## Tl2Cr2PbO8 (space group R-3m), Sn substitutional on Cr, substituted fraction x = 1/4
HSE results
calculated maximum bandgap in the neighbourhood of the Fermi energy: 2.354 eV
calculated gap between the highest occupied and lowest unoccupied levels: 2.354 eV

## ZnTe (space group F-43m), Sn substituting for Te, 1 in 16
HSE results
remark: doubtful
calculated maximum bandgap in the neighbourhood of the Fermi energy: 1.194 eV
total magnetic moment per cell: 2 μ_B
maximum spin magnetic moment on a single atom: 0.450 μ_B
measured: undoped ZnTe (F-43m): band gap = 2.26 eV

## Sb2Se2Te (space group R3m), Zr substitutional on Sb (next to 6 Se), substituted fraction x = 1/14
TM results
calculated maximum bandgap in the neighbourhood of the Fermi energy: 0.482 eV
calculated gap between the highest occupied and lowest unoccupied levels: 0.000 eV

## Al8PAs5Sb2 (space group Pm), neutral Al vacancy (site 8 of 8), 48 atoms/cell
TM results
remark: doubtful: a missing or small moment may come from starting with too little spin, or none
calculated maximum bandgap in the neighbourhood of the Fermi energy: 0.923 eV
calculated gap between the highest occupied and lowest unoccupied levels: 0.000 eV